crystal	symmetry	system	functional	remark	result	experiment
Sn (tin)	P63/mmc, hexagonal	+0.8% biaxial strain parallel to (11-20)	PBEsol	-	lattice strain Δd/d0 of the (11-20) planes -0.556 %	-
ZrTaTi2Si4	Cmmm, orthorhombic	-1.5% biaxial strain parallel to (001)	PBEsol	-	density of states within about 0.2 eV of the Fermi energy 0.558 states/eV per atom; strain energy 2.358 meV per atom; average in-plane normal stress (+ tensile, − compressive) -1.657 GPa	-
Zr2Nb3C2N3	Cm, monoclinic	under uniaxial strain of +4.5% in the [100] direction, other dimensions fixed	PBEsol	-	average distance from each atom to its closest neighbor 2.220 Å; d_min(C–first shell) 2.170 Å; largest C–ligand distance in the first coordination shell 2.313 Å	-
orthorhombic palladium monogermanide	-	-1.5% uniaxial strain parallel to [001]	PBE	-	largest Ge–ligand distance in the first coordination shell 2.999 Å; avg. transverse strain εT 0.621 %	-
RbAg2SbTe4	I-42m, tetragonal	-	LDA	doubtful	density of states within about 0.2 eV of the Fermi energy 0.174 states/eV per atom	-
NaYCdN2	P-4m2, tetragonal	-	PBEsol	-	average volume per atom 19.7 Å³/atom	-
AlBN2	P-4m2	-	RPBE+D3	-	electron effective mass m* 0.42 m₀	-
ZrAsBr	-	two-dimensional crystal	PBEsol	-	calculated direct band gap 1.744 eV	-
Bi2AlFeO6	R3, rhombohedral	-3% uniaxial strain parallel to [0001]	PBEsol	not the ground state	a-axis lattice constant 5.501 Å; c-axis lattice parameter 13.15 Å; volumetric mass density 8.626 g/cm³; average distance from each atom to its closest neighbor 2.003 Å; d_min(Bi–first shell) 2.338 Å; largest Bi–ligand distance in the first coordination shell 2.431 Å	-
NaAlTe2	I4/mcm, tetragonal	+4.5% uniaxial strain parallel to [100]	HSEsol	-	calculated direct band gap 2.013 eV	-
LaLuTi2O6	I-42m, tetragonal	constrained to the LaLuAl2O6 lattice	AM05	-	calculated band gap Eg 0.00 eV	-
Ge3N4 (germanium nitride)	I-43d, cubic	-	MACE-MPA-0 (machine-learned potential)	-	Vickers hardness HV from an empirical formula 13.60 GPa; longitudinal wave velocity of the polycrystalline aggregate 7.381 km/s; speed of sound (shear waves, polycrystal) 4.042 km/s; elastic-constant Debye temperature TD 589.6 K	Ge3N4 (γ, spinel, Fd-3m): Vickers hardness 28 GPa
Ga2S3 (gallium(III) sulfide)	R-3c, rhombohedral	-	LDA	-	average volume per atom 17.8 Å³/atom	Ga2S3 (Cc): volume 21.34 Å³/atom (294 K, diffraction)
InSe (indium monoselenide)	R3m, rhombohedral	-	PBE+D3(BJ)	without LO-TO splitting	highest optical phonon frequency at Γ 224 cm⁻¹	highest zone-centre phonon 225 cm⁻¹ (γ (3R), single crystal, A1 nonpolar mode, Raman scattering)
In2Al2N3Sb	P3m1, trigonal	-1% biaxial strain parallel to (0001)	r²SCAN+D3(BJ)	-	average volume per atom 16.1 Å³/atom	-
Co2Cu	I4/mcm, tetragonal	-	LDA	-	density of states within about 0.2 eV of the Fermi energy 1.164 states/eV per atom; degree of spin polarisation around EF -71.10 %; maximum spin magnetic moment on a single atom 1.588 Bohr magnetons	-
rock salt aluminum arsenide	-	-	PBE	-	density of states within about 0.2 eV of the Fermi energy 0.396 states/eV per atom; average band velocity magnitude at EF 7.460 10⁵ m/s	-
Li3CrGe2	C2/c, monoclinic	-	PBE	-	ΔEf -0.08 eV per atom	-
AuSbV2O7	C2, monoclinic	-	WC	-	calculated band gap Eg 1.82 eV	-
Ga2AlC2	I4/mmm, tetragonal	-	LDA	-	density of states within about 0.2 eV of the Fermi energy 0.329 states/eV per atom	-
Ru2PAs	Pmc21	+6.75% shear strain between [010] and [001]	PBE	-	density of states within about 0.2 eV of the Fermi energy 0.553 states/eV per atom; strain energy 13.39 meV per atom; σ_shear 4.231 GPa	-
AlB5N3P3	Amm2	-	PBE+D3(BJ)	doubtful	density of states within about 0.4 eV of the Fermi energy 0.135 states/eV per atom	-
AlSb (aluminum antimonide)	F-43m, cubic	+1.5% biaxial strain parallel to (001)	LDA	-	calculated band gap Eg 0.92 eV	unstrained AlSb (zincblende, F-43m): band gap 1.65 eV
BiScO3 (bismuth scandate)	I4/mcm, tetragonal	-	r²SCAN	-	ΔEf -2.40 eV per atom	-
Cs4HFI2	Cmmm, orthorhombic	-	PBE	-	average volume per atom 43.9 Å³/atom	-
La2TiAlSe6	P4/mmm, tetragonal	-	PBE	-	average volume per atom 24.4 Å³/atom	-
NiAs-type IrSn	-	-	PET-OMat-S (machine-learned potential)	-	average volume per atom 19.9 Å³/atom	volume 19.05 Å³/atom (diffraction)
InSbPAs	Pmm2, orthorhombic	constrained to the InGaPAs lattice	PBEsol	-	lowest Γ-point phonon frequency excluding acoustic modes (imaginary reported as negative) -74.27 cm⁻¹	-
half-Heusler ScPdSb	F-43m	-	rev-vdW-DF2	-	GH 46.76 GPa; isotropic Young's modulus in the Voigt–Reuss–Hill (VRH) scheme 122.1 GPa; elastic stiffness coefficient c11 152.9 GPa; elastic stiffness coefficient c12 80.74 GPa; elastic stiffness coefficient c44 55.62 GPa	-
GeSb2Se2Te2	R3m, rhombohedral	-	r²SCAN+rVV10	doubtful	density of states within about 0.2 eV of the Fermi energy 0.191 states/eV per atom	-
WSSe	P-3m1, trigonal	-	GW (G0W0 from LDA)	doubtful	calculated band gap Eg 1.33 eV	WSSe (P3m1): optical gap 1.9 eV (film, 1 layer, 0 K, photoluminescence)
CsCl-type cobalt aluminide	-	+1.5% uniaxial strain parallel to [001]	PET-MAD-S 1.6 (machine-learned potential)	without LO-TO splitting	highest optical phonon frequency at Γ 349 cm⁻¹	-